When NaBiTc2O6 (space group Pmn21) is calculated with HSE, the calculated minimum direct band gap is 2.58 eV.

We ran GGA-PBEsol on the (001) facet of tetragonal FeV (space group I4/mcm, tetragonal) and found that its surface energy is 2.6 J m⁻².

We ran r2SCAN+rVV10 on orthorhombic O<sub>2</sub>Se (space group Cmce, orthorhombic) (without spin polarization) and found that its volume per atom is 16 Å³ per atom. Experimentally, O2Se (P42/mbc) has a volume of 14.65 Å³/atom (173 K, diffraction).

We ran r2SCAN+rVV10 on cubic Ge<sub>2</sub>K<sub>2</sub>Te<sub>3</sub> (space group P2<sub>1</sub>3, cubic) and found that its volume per atom is 34 Å³ per atom.

We ran r²SCAN on rhombohedral BC<sub>2</sub>Hf<sub>3</sub> (space group R-3m, rhombohedral) and found that its ΔE<sub>f</sub> is -1.0 eV/atom.

When Li3WO4(OH) (space group P1) is calculated with r²SCAN, the ΔE<sub>f</sub> is -2.2 eV/atom.

When Ge2Si (space group P-1) is calculated with r²SCAN, the volume per atom is 22 Å³ per atom.

We ran r²SCAN on rhombohedral N<sub>2</sub>Zn<sub>3</sub> (space group R-3m, rhombohedral) (without spin polarization) and found that its volume per atom is 13 Å³ per atom.

We ran r2SCAN+rVV10 on rhombohedral ordered MgTe<sub>0.25</sub>Se<sub>0.75</sub> (space group R3m, rhombohedral) and found that its volumetric mass density is 3.45 g/cm^3, its decomposition energy ΔE<sub>d</sub> (compound minus competing phases) is 37 meV/atom and its crystal binding energy relative to isolated atoms is 3.56 eV/atom.

When orthorhombic GeO<sub>6</sub>RuTi (space group Cmm2, orthorhombic) is calculated with r²SCAN, the volumetric mass density is 5.80 g/cm^3, the decomposition energy ΔE<sub>d</sub> (compound minus competing phases) is 20 meV/atom, the crystal binding energy relative to isolated atoms is 5.64 eV/atom and the density of states at the Fermi energy is 0.12 per eV per atom.

We ran r²SCAN on trigonal F<sub>3</sub>La (space group P-3m1, trigonal) and found that its magnetic moment per atom is 0.0 Bohr magnetons per atom.

When monoclinic As<sub>2</sub>SeZn<sub>4</sub> (space group C2, monoclinic) is calculated with r2SCAN+rVV10, the ΔE<sub>f</sub> is -0.4 eV/atom.

When TiAsO3 (space group P21/c) is calculated with r2SCAN+U+rVV10, the calculated VBM–CBM gap is 0.0 eV.

We ran r²SCAN on Be2SiO4 (space group Pc) and found that its magnetic moment per atom is 0.0 Bohr magnetons per atom.

When Fe2ZnAl (space group I4/mmm) is calculated with r²SCAN, the volume per atom is 13 Å³ per atom.

We ran r²SCAN on monoclinic AlO<sub>6</sub>Ti<sub>3</sub> (space group P2<sub>1</sub>/c, monoclinic) and found that its volume per atom is 10 Å³ per atom.

We ran r2SCAN+DMFT at 600 K with a fixed double counting on MnRu (space group Pm-3m) (double counting: fixed, bands: r2scan, kelvin: 600) and found that its magnetic-ion contribution to the states at the poorer edge of the DMFT gap (0 if there is no gap or a wide band sets it) is 0.00 %.

We ran r²SCAN on Mn₂Zn₂C (space group P-3m1, No. 164) and found that its volumetric mass density is 6.99 g/cm^3, its decomposition energy ΔE<sub>d</sub> (compound minus competing phases) is 14 meV/atom, its crystal binding energy relative to isolated atoms is 3.49 eV/atom and its density of states at the Fermi energy is 0.27 per eV per atom.

When the (401) surface of Be3B2C (space group Pnma) is calculated with r²SCAN, the E<sub>vac</sub> − E<sub>VBM</sub> is 3.4 eV.

When the (001) facet of monoclinic BC<sub>2</sub>KO<sub>6</sub> (space group C2, monoclinic) is calculated with r²SCAN, the surface energy is 0.4 J m⁻².

We ran r2SCAN+U on NiMn2O6 (space group Pnnm) and found that its ΔE<sub>f</sub> is -1.4 eV/atom.

When trigonal Al<sub>12</sub>C<sub>12</sub>VY<sub>3</sub> (space group P-3m1, trigonal) is calculated with r²SCAN, the largest local moment is 1.48 μB, the magnetization is 0.00 T and the magnetic energy difference ΔE = E<sub>other</sub> − E<sub>FM</sub> (lowest-energy other order) is -94 meV per magnetic atom.

When triclinic Co<sub>3</sub>Cu<sub>2</sub>O<sub>4</sub> (space group P1, triclinic) is calculated with r2SCAN+U, the volumetric mass density is 5.49 g/cm^3 and the decomposition energy ΔE<sub>d</sub> (compound minus competing phases) is 72 meV/atom.

We ran r²SCAN on monoclinic CrGa<sub>2</sub>Ni<sub>2</sub> (space group Pm, monoclinic) and found that its volume per atom is 14 Å³ per atom.

We ran r2SCAN+U+rVV10 on cubic FeO<sub>6</sub>Sb<sub>3</sub> (space group Ia-3, cubic) and found that its volume per atom is 14 Å³ per atom.

We ran r²SCAN on NaCa3RuO6 (space group R-3c) and found that its ΔE<sub>f</sub> is -2.5 eV/atom.

When monoclinic FeO<sub>7</sub>P<sub>2</sub> (space group P2<sub>1</sub>, monoclinic) is calculated with r2SCAN+U, the volume per atom is 14 Å³ per atom.

When Mg4Mn3Ga3 (space group Pmma) is calculated with r²SCAN, the volumetric mass density is 4.44 g/cm^3, the decomposition energy ΔE<sub>d</sub> (compound minus competing phases) is -9 meV/atom, the crystal binding energy relative to isolated atoms is 2.68 eV/atom and the density of states at the Fermi energy is 0.36 per eV per atom.

When NaGaCr2O4 (space group I-42m) is calculated with r2SCAN+U, the volume per atom is 11 Å³ per atom.

We ran r2SCAN+rVV10 on Mn3RuGaSb5 (space group C2/m) and found that its volume per atom is 21 Å³ per atom.

When orthorhombic CrDyGeO<sub>5</sub> (space group Pbam, orthorhombic) is calculated with r2SCAN+U, the ΔE<sub>f</sub> is -2.8 eV/atom.

We ran r2SCAN+rVV10 on Co2NbTe6 (space group P63/mcm) and found that its magnetic moment per atom is 0.0 Bohr magnetons per atom.